compound; space group; system; experimental value; theory; remark; result
Li2TaNbO6; R3; -; -; DFT (PBE); -; "shear modulus (Hill average) 69.68 GPa; Young's modulus (Hill average) 173.4 GPa; highest zone-centre vibration of the computed cell 871.3 cm⁻¹; energy of mixing from LiNbO3 and LiTaO3 in the R3c structure 2.256 meV/atom; Poisson's ratio (Hill average) 0.244; longitudinal speed of sound in a polycrystal 5.920 km/s"
Mn2FeO6; Cmce; -; -; PBE+D3(BJ); not the ground state; "lattice constant a 8.575 Å; lattice constant b 4.937 Å; lattice constant c 9.250 Å; density 4.439 g/cm³; mean distance to the nearest neighbour 1.903 Å; mean spacing of the layers 4.625 Å"
MnCo3; P4/mmm; -; -; PET-OMat-S (machine-learned potential); -; lowest optical phonon at the zone centre (negative if imaginary) 190.2 cm⁻¹
SnS (010) surface; Pnma; 6.0 Å film; -; DFT (PBEsol); -; "mean distance to the nearest neighbour 2.502 Å; distance between the film's outermost nuclei 3.701 Å; shortest distance between two atoms 2.431 Å"
ordered In₀.₄Ga₀.₆P (100) surface; Imm2; 4.0 Å film; -; PBE0@PBE; -; electron affinity 3.15 eV
Ta₃VO₁₀; Pm; N atom occupying an O lattice site (site 6 of 10), 5% N; -; DFT (r2SCAN); -; "calculated widest gap near the Fermi level 0.499 eV; calculated gap between filled and empty levels 0.499 eV"
NiCuSb₂ (10-10) surface; P-3m1; 10.5 Å film; -; DFT (r2SCAN); -; calculated band gap 0.00 eV
CoNiSi₂; Pmc2₁; As atom occupying a Si lattice site (next to 4 Co, 2 Ni and 2 Si), 1 in 16; -; DFT (PBEsol); -; substitution energy 0.62 eV
AlInGa4As6; Cm; (010) surface, 12.2 Å film; -; DFT (LDA); -; ionization potential 5.14 eV
ordered Sn₀.₅Si₀.₅O₂ (100) surface; P-42₁m; 6.8 Å film; -; HSE06+D3(BJ)-ATM; -; calculated band gap 3.75 eV
K2NaTaNb2O9; Pm; -; -; DFT (PBEsol); doubtful; hole mass (harmonic mean over directions) 1.522 m_e
In₄AlGaAs₆; Cm; -; -; SevenNet-l3i5 (machine-learned potential); -; volume 27.6 Å³/atom
Fe₂O₃; R-3c; -; Fe2O3 (γ): saturation moment per atom = 0.46 μB (0 K); r2SCAN+rVV10; -; magnetic moment 1.33 μB/atom
ordered TiSi₀.₅Ge₀.₅; C2/m; In atom occupying a Si lattice site, 14.3% In; -; optB88-vdW; -; density of states within about 0.4 eV of the Fermi level 0.650 states/eV per atom
beta-Ga₂O₃ (100) surface; -; 6.1 Å film; electron affinity = 4 eV (single crystal, (100) face, photoemission spectroscopy); DFT (PBE); -; electron affinity 4.97 eV
SnCuO2; P4mm; sheet, 2 layers; -; PBE+D3(BJ); -; density of states at the Fermi level 0.250 states/eV per atom